Computed values

- Ga<sub>4</sub>P<sub>2</sub>SbAs [I-4]: DFT-PBEsol average electron effective mass 0.06 m_0
- (10-11)-oriented 3R-calcium disilicide surface, 19.4 Å thick: DFT-r2SCAN calculated VBM–CBM gap 0.0 eV [expt.: bulk CaSi2 (3-layer polytype, R-3m): band gap = 0 eV (metallic, no gap)]
- WGeSi [I4mm]: rev-vdW-DF2 density of electronic states g(E) within roughly 0.2 eV on either side of the Fermi level 0.169 states/eV per atom, Fermi-surface average of v<sub>F</sub> 4.880 10⁵ m/s
- (11-20)-oriented delta-tungsten mononitride surface, 14.2 Å thick: DFT (LDA) calculated VBM–CBM gap 0.0 eV
- NbMoCN [P3m1], neutral C vacancy (VC), 36-site supercell: revTPSS density of electronic states g(E) within roughly 0.4 eV on either side of the Fermi level 0.361 states/eV per atom
- (010)-oriented LiTi<sub>2</sub>O<sub>4</sub> surface [Imm2], 4.0 Å thick: DFT-PBEsol surface formation energy 0.7 J/m^2
- chalcopyrite BeSnAs<sub>2</sub>, neutral As vacancy (VAs), 32-site supercell: LAK net spin magnetization integrated over the cell 1 μ_B, maximum site-projected spin moment 0.136 μ_B
- scandium niobate [I4<sub>1</sub>/a]: vdW-DF cell volume per atom 12 Å³ per atom